DFT results

Task: estimate the r2SCAN result for Ca4RhBi (space group C2/c).
Answer: elastic constant (C46) 2.5 GPa

Task: estimate the r2SCAN result for Al5 Cu1 W2 (space group P4/mmm, no. 123).
Answer: elastic constant (C11) 281 GPa, elastic constant (C12) 148 GPa, elastic constant (C13) 78.6 GPa, elastic constant (C33) 342 GPa, elastic constant (C44) 121 GPa and elastic constant (C66) 177 GPa

Q: What does r2SCAN give for Al2 P1 Y4 (space group C2/m, no. 12)?
A: The elastic constant (C46) is 8.6 GPa.

Q: What does r2SCAN+rVV10 give for Ag2 As1 Au1 Te4 (space group P2/m, no. 10)?
A: The elastic constant (C11) is 64.6 GPa, the elastic constant (C12) is 36.2 GPa, the elastic constant (C13) is 36.9 GPa, the elastic constant (C22) is 114 GPa, the elastic constant (C23) is 45.0 GPa and the elastic constant (C33) is 68.7 GPa.

Task: estimate the r2SCAN result for As2 Se1 Te1 Zr2 (space group Imm2, no. 44).
Answer: elastic constant (C11) 157 GPa, elastic constant (C12) 29.8 GPa, elastic constant (C13) 61.0 GPa, elastic constant (C22) 231 GPa, elastic constant (C23) 52.9 GPa and elastic constant (C33) 166 GPa

Q: What does r2SCAN give for In1 O1 Y3 (space group C2/c, no. 15)?
A: The elastic constant (C11) is 137 GPa, the elastic constant (C12) is 37.4 GPa, the elastic constant (C13) is 23.2 GPa, the elastic constant (C22) is 120 GPa, the elastic constant (C23) is 41.0 GPa and the elastic constant (C33) is 137 GPa.

Q: What does r2SCAN give for La6Ag2Au (space group P-3m1)?
A: The elastic constant (C11) is 64.1 GPa, the elastic constant (C12) is 37.9 GPa, the elastic constant (C13) is 28.8 GPa, the elastic constant (C33) is 79.1 GPa, the elastic constant (C44) is 15.5 GPa and the elastic constant (C14) is -1.0 GPa.

Q: What does r2SCAN give for O6 Ru2 Zn1 (space group P321, no. 150)?
A: The elastic constant (C11) is 369 GPa, the elastic constant (C12) is 166 GPa, the elastic constant (C13) is 174 GPa, the elastic constant (C33) is 284 GPa, the elastic constant (C44) is 155 GPa and the elastic constant (C14) is -0.2 GPa.

Q: What does r2SCAN+rVV10 give for C₂₄H₄₈N₂O₂ (space group P-1, no. 2)?
A: The elastic constant (C44) is 10.4 GPa, the elastic constant (C55) is 7.1 GPa, the elastic constant (C66) is 5.6 GPa, the elastic constant (C14) is 0.1 GPa, the elastic constant (C15) is 0.0 GPa and the elastic constant (C16) is -0.5 GPa.

Task: estimate the r2SCAN+rVV10 result for Ba2SrIn2Bi4 (space group C2/m).
Answer: elastic constant (C44) 18.7 GPa, elastic constant (C55) 19.0 GPa, elastic constant (C66) 19.7 GPa, elastic constant (C15) 4.6 GPa, elastic constant (C25) -2.3 GPa and elastic constant (C35) -1.0 GPa

Q: What does r2SCAN give for Ti4VN4 (space group I4/m)?
A: The elastic constant (C16) is 8.9 GPa.

Task: estimate the r2SCAN+U result for Ca2 O4 V1 (space group Pbam, no. 55).
Answer: elastic constant (C44) 102 GPa, elastic constant (C55) 62.0 GPa and elastic constant (C66) 92.2 GPa

Q: What does r2SCAN give for Ca2 Ga2 Mg3 (space group C2/m, no. 12)?
A: The elastic constant (C44) is 34.7 GPa, the elastic constant (C55) is 15.6 GPa, the elastic constant (C66) is 35.6 GPa, the elastic constant (C15) is 1.3 GPa, the elastic constant (C25) is -2.1 GPa and the elastic constant (C35) is 5.6 GPa.

Q: What does r2SCAN give for Ca1 O5 Se2 (space group Pbcn, no. 60)?
A: The elastic constant (C44) is 15.2 GPa, the elastic constant (C55) is 40.7 GPa and the elastic constant (C66) is 19.2 GPa.

Q: What does r2SCAN give for T′-Sm₂CuO₄ (space group I4/mmm, no. 139)?
A: The elastic constant (C11) is 287 GPa, the elastic constant (C12) is 168 GPa, the elastic constant (C13) is 67.9 GPa, the elastic constant (C33) is 254 GPa, the elastic constant (C44) is 41.5 GPa and the elastic constant (C66) is 138 GPa.

In experiments on SrBrF (P4/nmm), the C11 is 88.7 GPa, the C13 is 35 GPa and the C33 is 53.3 GPa.
Q: What does r2SCAN give for matlockite-type SrBrF?
A: The elastic constant (C11) is 84.6 GPa, the elastic constant (C12) is 27.0 GPa, the elastic constant (C13) is 33.7 GPa, the elastic constant (C33) is 42.7 GPa, the elastic constant (C44) is 28.6 GPa and the elastic constant (C66) is 31.0 GPa.

Q: What does r2SCAN give for Nb2 Ta5 Ti5 (space group P-1, no. 2)?
A: The elastic constant (C24) is -0.5 GPa, the elastic constant (C25) is 4.9 GPa, the elastic constant (C26) is -6.3 GPa, the elastic constant (C34) is -0.9 GPa, the elastic constant (C35) is -5.1 GPa and the elastic constant (C36) is 4.4 GPa.

Q: What does r2SCAN give for Cr3 N1 Pt1 (space group P-4m2, no. 115)?
A: The elastic constant (C11) is 299 GPa, the elastic constant (C12) is 121 GPa, the elastic constant (C13) is 85.5 GPa, the elastic constant (C33) is 309 GPa, the elastic constant (C44) is 87.7 GPa and the elastic constant (C66) is 92.5 GPa.

Task: estimate the r2SCAN result for LiTiO(PO4) (space group P-1).
Answer: elastic constant (C24) -11.0 GPa, elastic constant (C25) -5.6 GPa, elastic constant (C26) 7.1 GPa, elastic constant (C34) -9.0 GPa, elastic constant (C35) 5.2 GPa and elastic constant (C36) 2.1 GPa

Task: estimate the r2SCAN result for Ir7 Mo1 (space group Fm-3m, no. 225).
Answer: elastic constant (C11) 619 GPa, elastic constant (C12) 244 GPa and elastic constant (C44) 282 GPa

Q: What does r2SCAN give for Al4 Co1 (space group Cmmm, no. 65)?
A: The elastic constant (C11) is 239 GPa, the elastic constant (C12) is 71.3 GPa, the elastic constant (C13) is 56.4 GPa, the elastic constant (C22) is 191 GPa, the elastic constant (C23) is 88.7 GPa and the elastic constant (C33) is 204 GPa.

Q: What does r2SCAN give for Ir4 Mn1 W3 (space group I4/mmm, no. 139)?
A: The elastic constant (C11) is 466 GPa, the elastic constant (C12) is 253 GPa, the elastic constant (C13) is 223 GPa, the elastic constant (C33) is 545 GPa, the elastic constant (C44) is 201 GPa and the elastic constant (C66) is 252 GPa.

Q: What does r2SCAN+rVV10 give for In1 Mn1 Sc1 Se3 (space group Cmcm, no. 63)?
A: The elastic constant (C44) is 7.5 GPa, the elastic constant (C55) is 29.4 GPa and the elastic constant (C66) is 24.4 GPa.

Task: estimate the r2SCAN result for Mg5 Rh6 Sc1 (space group Cmmm, no. 65).
Answer: elastic constant (C11) 223 GPa, elastic constant (C12) 76.8 GPa, elastic constant (C13) 94.5 GPa, elastic constant (C22) 224 GPa, elastic constant (C23) 93.3 GPa and elastic constant (C33) 206 GPa

Task: estimate the r2SCAN result for Ge1 Li1 Nd1 (space group P-62m, no. 189).
Answer: elastic constant (C11) 98.3 GPa, elastic constant (C12) 31.1 GPa, elastic constant (C13) 36.1 GPa, elastic constant (C33) 125 GPa and elastic constant (C44) 54.5 GPa

Q: What does r2SCAN give for Ag1 Au5 Sb6 (space group C2/m, no. 12)?
A: The elastic constant (C11) is 110 GPa, the elastic constant (C12) is 62.7 GPa, the elastic constant (C13) is 77.9 GPa, the elastic constant (C22) is 116 GPa, the elastic constant (C23) is 80.0 GPa and the elastic constant (C33) is 96.7 GPa.

Q: What does r2SCAN give for Au1 Fe1 Y4 (space group C2/c, no. 15)?
A: The elastic constant (C44) is 11.4 GPa, the elastic constant (C55) is 18.4 GPa, the elastic constant (C66) is 2.2 GPa, the elastic constant (C15) is 9.4 GPa, the elastic constant (C25) is 6.8 GPa and the elastic constant (C35) is -0.5 GPa.

Q: What does r2SCAN give for Co1 Si2 (space group Cmce, no. 64)?
A: The elastic constant (C44) is 115 GPa, the elastic constant (C55) is 136 GPa and the elastic constant (C66) is 137 GPa.

Task: estimate the r2SCAN result for Ir3 S2 Te4 (space group C2/m, no. 12).
Answer: elastic constant (C46) 7.2 GPa

Q: What does r2SCAN give for Zr5Te4 (space group I4/m)?
A: The elastic constant (C16) is 6.7 GPa.

Task: estimate the r2SCAN result for Ba2 Ga1 Pt3 (space group Pmm2, no. 25).
Answer: elastic constant (C11) 119 GPa, elastic constant (C12) 44.4 GPa, elastic constant (C13) 84.8 GPa, elastic constant (C22) 80.7 GPa, elastic constant (C23) 42.4 GPa and elastic constant (C33) 132 GPa

Task: estimate the r2SCAN result for Mg1 Nb2 O6 (space group P2₁/c, no. 14).
Answer: elastic constant (C11) 296 GPa, elastic constant (C12) 60.6 GPa, elastic constant (C13) 66.6 GPa, elastic constant (C22) 142 GPa, elastic constant (C23) 82.5 GPa and elastic constant (C33) 227 GPa